## Sc₂TiAlN (P4/mmm, tetragonal)
DFT (r2SCAN) results
Bader volume averaged over Sc sites: 11.4 Å^3
Bader volume averaged over Ti sites: 13.4 Å^3
Bader volume averaged over Al sites: 30.5 Å^3
Bader volume averaged over N sites: 13.4 Å^3

## AgCoF₆ (P1̄, triclinic)
r2SCAN+U+rVV10 shifted to the HSE06 gap results
n(589 nm) at 55° from the b axis: 1.85
index of refraction at 589 nm for light polarized 32° from the c-axis: 2.51
n(589 nm) at 36° from the b axis: 2.59

## SmCoSb₃ (Pbcm, orthorhombic)
DFT (r2SCAN) results
N_5d(E_F) of Sm in states/(eV·Sm atom): 0.32
N_3d(E_F) of Co in states/(eV·Co atom): 0.86
N_5s(E_F) of Sb in states/(eV·Sb atom): 0.034
N_5p(E_F) of Sb in states/(eV·Sb atom): 0.26

## Dy₂Cu₂In (P4/mbm, tetragonal)
DFT (r2SCAN) results
occupation n_5d per Dy atom: 2.3
centroid of the occupied Dy 5d PDOS (E_F = 0): -2.17 eV
occupation n_3d per Cu atom: 9.7
centroid of the occupied Cu 3d PDOS (E_F = 0): -3.40 eV
occupation n_5s per In atom: 1.2
centroid of the occupied In 5s PDOS (E_F = 0): -5.78 eV

## KHS4 (P-1)
r2SCAN+rVV10 shifted to the HSE06 gap results
zero-frequency electronic refractive index: 1.99
electronic part of the relative permittivity (ε_el): 3.96
real refractive index (589 nm): 2.11
Δn(λ → ∞): 0.508
optical anisotropy Δn (589 nm): 0.675
direct absorption edge (α = 1 μm⁻¹): 2.97 eV

## Cs2NaTiF6 (C2/m)
hybrid DFT (HSE06) results
calculated smallest direct gap: 3.24 eV

## Hf₂Ti₄Al₃N₃ (C2/c, monoclinic)
DFT (r2SCAN) results
plasma frequency: 2.59 eV
root-mean-square Fermi velocity: 2.90 ×10⁵ m/s
λ × ρ_0: 23.0 ×10⁻¹⁶ Ω m²
minimum unscreened plasma frequency: 2.14 eV
largest intraband plasma frequency: 2.93 eV
figure of merit ρλ along the optimal transport axis: 18.9 ×10⁻¹⁶ Ω m²

## HfTaAl6 (P4/mmm)
DFT (r2SCAN) results
occupation n_5d per Hf atom: 3.6
centroid of the occupied Hf 5d PDOS (E_F = 0): -2.18 eV
occupation n_5d per Ta atom: 4.5
centroid of the occupied Ta 5d PDOS (E_F = 0): -2.32 eV
occupation n_3p per Al atom: 2.1
centroid of the occupied Al 3p PDOS (E_F = 0): -3.80 eV

## C₂₂H₂₆O₆S (Amm2, orthorhombic)
r2SCAN with spin–orbit coupling results
energy separation of the spin-split valence bands: 0.00 meV
spin-orbit-induced spin splitting in the conduction band: 0.00 meV

## Y₂Ag₂Te₃Se (Cm, monoclinic)
r2SCAN+rVV10 results
energy offset between the first and second valence bands: 0.40 eV

## hexahydroborite (Ca[B(OH)₄]₂·2H₂O)
r2SCAN+rVV10 results
average volume per atom: 7.8 Å³/atom
experiment: volume 8.27 Å³/atom (diffraction)

## beta-UO₂(SO₄)
hybrid DFT (HSE06) results
calculated band gap: 4.17 eV